Calculated properties

Cs2HfCl4Br2 (C2/m) (+3% biaxial strain in the (100) plane, other dimensions held) was studied in M11, where its computed E_g equals 10.2 eV.
Sr2CaAl (P4/mmm) was studied in WC, where its computed E_g equals 0.0 eV.
Within SCAN+rVV10, Ga2AlBN4 (P-42m) (+1.5% shear strain between [100] and [001]) is found to have a computed E_g of 3.3 eV.
Within HSE06+D3(BJ), Hf3Sn2S5Se5 (P3m1) is found to have a computed E_g of 0.9 eV.
Experimentally, GaP0.6As0.4 (alloy, F-43m) has a band gap of 2.1 eV (300 K). Within M06-HF, ordered GaP0.6As0.4 (Imm2) is found to have a computed E_g of 5.8 eV.
MgY2Rh2 (Immm) (at 6 GPa) was studied in DFT-HSE06, where its computed E_g equals 0.0 eV.
GaAl7N4As4 (R3m) (on the lattice of GaAl7N4P4) was studied in DFT-HSE06, where its computed E_g equals 0.0 eV.
Measurements on CoC2N2S2 (C2/m) at ambient pressure find a band gap of 3.2 eV (powder, diffuse reflectance). CoC2N2S2 (C2/m) (at 2 GPa) was studied in DFT-HSE06, where its computed E_g equals 2.6 eV.